Calculated properties

r2SCAN+rVV10 run on MnAlSi [C2/c] finished: theoretical smallest direct band-gap energy E_g,dir = 0.98 eV
HSE run on luzonite-type InGa3P4 finished: theoretical smallest direct band-gap energy E_g,dir = 2.05 eV
HSE run on Pr2Fe2O3S2 [I4/mmm] (remark: 4f levels left out) finished: theoretical smallest direct band-gap energy E_g,dir = 3.04 eV
HSEsol run on HfGeS4 [Pnma] finished: theoretical smallest direct band-gap energy E_g,dir = 1.68 eV, theoretical SOC-corrected band gap = 1.68 eV, density = 3.81 g cm⁻³, energy above the convex hull of competing phases = 92 meV/atom
HSE run on NaAlTe3 [Pnma] finished: theoretical smallest direct band-gap energy E_g,dir = 1.77 eV
HSE run on HgB2Se2 [P-3m1] finished: theoretical smallest direct band-gap energy E_g,dir = 1.32 eV
HSE run on Rb2CdGeTe4 [Fddd] finished: theoretical smallest direct band-gap energy E_g,dir = 1.46 eV, theoretical SOC-corrected band gap = 1.29 eV
HSE run on CdBe4Te5 [P-4m2] finished: theoretical smallest direct band-gap energy E_g,dir = 2.30 eV
HSE run on Sc2RhTa3O6F12 [P-3] finished: theoretical smallest direct band-gap energy E_g,dir = 4.59 eV, theoretical SOC-corrected band gap = 4.53 eV
HSE run on CuSc2AsSe2 [R3m] finished: theoretical smallest direct band-gap energy E_g,dir = 1.66 eV, density = 5.09 g cm⁻³, energy above the convex hull of competing phases = 41 meV/atom
r²SCAN run on Cs2TlGaTe4 [I-42m] finished: theoretical smallest direct band-gap energy E_g,dir = 1.28 eV
B3LYP run on Ti2SnO6 [C2/m] finished: theoretical smallest direct band-gap energy E_g,dir = 4.23 eV, theoretical SOC-corrected band gap = 4.16 eV, density = 4.80 g cm⁻³, energy above the convex hull of competing phases = 69 meV/atom
HSE06+D3 run on Mg4SnGeS6 [P-3m1] finished: theoretical smallest direct band-gap energy E_g,dir = 2.03 eV, density = 3.63 g cm⁻³, energy above the convex hull of competing phases = 94 meV/atom
HSE run on ZnSnO2 [P21/c] finished: theoretical smallest direct band-gap energy E_g,dir = 3.31 eV, theoretical SOC-corrected band gap = 3.26 eV, density = 5.30 g cm⁻³, energy above the convex hull of competing phases = 33 meV/atom
r2SCANh run on B-Ta2O5 [C2/c] finished: theoretical smallest direct band-gap energy E_g,dir = 4.73 eV, theoretical SOC-corrected band gap = 4.51 eV, density = 8.81 g cm⁻³, energy above the convex hull of competing phases = -125 meV/atom [experimental value: Ta2O5 (Amm2): band gap = 4.0 eV (powder, diffuse reflectance); Ta2O5 (phase not stated): band gap = 3.9 eV, density = 8.2 g/cm³ (printed as specific gravity)]
HSE run on cubic Li3Bi finished: theoretical smallest direct band-gap energy E_g,dir = 1.63 eV